| crystal | symmetry | system | observed | functional | remark | result |
|---|---|---|---|---|---|---|
| Au3In | Pmmn | neutral In vacancy, 32-atom cell | - | GGA-PBEsol | - | density of states N(E) averaged over approximately E_F ± 0.4 eV 0.324 states/eV per atom |
| Ta3AlC2 MAX phase | - | Fe_Al, Fe doping level: 16.7% | - | r²SCAN | - | density of states N(E) averaged over approximately E_F ± 0.4 eV 0.268 states/eV per atom; spin polarization ratio near the Fermi energy -10.09 %; total spin moment per cell 3.727 μ_B; largest atomic spin magnetic moment 3.193 μ_B |
| Sc8Cu3AgAl4 | Pm-3m, no. 221 | - | - | LDA (VWN) | - | density of states N(E) averaged over approximately E_F ± 0.4 eV 0.820 states/eV per atom |
| Hf2Zr3CN4 | R-3m, no. 166 | Ta_Zr (site 1 of 2), Ta doping level: 16.7% | - | GGA-PBEsol | - | density of states N(E) averaged over approximately E_F ± 0.4 eV 0.295 states/eV per atom |
| Hf2Nb4B2C3 | C2, no. 5 | - | - | GGA-PBE | - | density of states N(E) averaged over approximately E_F ± 0.4 eV 0.328 states/eV per atom; ΔE_mix vs. C2 Hf2Nb4C5 and C2 Hf2Nb4B5 -17.99 meV per atom |
| Hf3CN2 | Immm, no. 71 | - | - | GGA-PBE | - | density of states N(E) averaged over approximately E_F ± 0.4 eV 0.254 states/eV per atom; ħω_p (directional average) 7.111 eV; directionally averaged resistivity–mean free path product 9.500 10⁻¹⁶ Ω m²; ΔE_mix vs. Fm-3m HfN and Fm-3m HfC -59.77 meV per atom |
| fcc Li | - | - | Li (Im-3m): plasma energy = 6.4 eV (Drude fit to optical data) | r²SCAN | - | density of states N(E) averaged over approximately E_F ± 0.4 eV 0.449 states/eV per atom; ħω_p (directional average) 6.976 eV; directionally averaged resistivity–mean free path product 9.362 10⁻¹⁶ Ω m² |
| Li2CuS2 | P-4m2, no. 115 | neutral V_Li (site 1 of 2), -1.5% biaxial strain in the (001) plane of the ordered structure, 30-atom supercell | - | GGA-PBE | - | density of states N(E) averaged over approximately E_F ± 0.4 eV 0.560 states/eV per atom |
| Hf5ZrN6 | P-6m2, no. 187 | neutral V_N (site 2 of 3), calculated in a cell of 48 atoms | - | GGA-PBE | - | density of states N(E) averaged over approximately E_F ± 0.4 eV 0.271 states/eV per atom |
| ordered SnSi1.5Ge0.5C2 | P3m1, no. 156 | - | - | GGA-PBEsol | - | density of states N(E) averaged over approximately E_F ± 0.4 eV 0.106 states/eV per atom |
| Ti2NbCN2 | Immm | - | - | PBEsol+SOC | - | density of states N(E) averaged over approximately E_F ± 0.4 eV 0.365 states/eV per atom |
| tetra-auricupride (AuCu) | - | - | - | PW91 | - | density of states N(E) averaged over approximately E_F ± 0.4 eV 0.263 states/eV per atom |
| Ta2NbN3 | P3, no. 143 | - | - | GGA-PBEsol | - | density of states N(E) averaged over approximately E_F ± 0.4 eV 0.116 states/eV per atom |
| δ-MoN | P63mc | neutral Mo vacancy (site 2 of 2), 32-atom cell | - | r²SCAN | - | density of states N(E) averaged over approximately E_F ± 0.4 eV 0.400 states/eV per atom |
| Ga2NP | P3m1 | - | - | r²SCAN+SOC | - | density of states N(E) averaged over approximately E_F ± 0.4 eV 0.061 states/eV per atom |
| TaWS2Se2 | P3m1, no. 156 | Br_Se (next to 3 W), 1 of 8 replaced | - | LDA | doubtful: the cells may differ in a second way, such as a distortion that only some of them made, so their differences needn't come from the stated change | density of states N(E) averaged over approximately E_F ± 0.4 eV 0.415 states/eV per atom |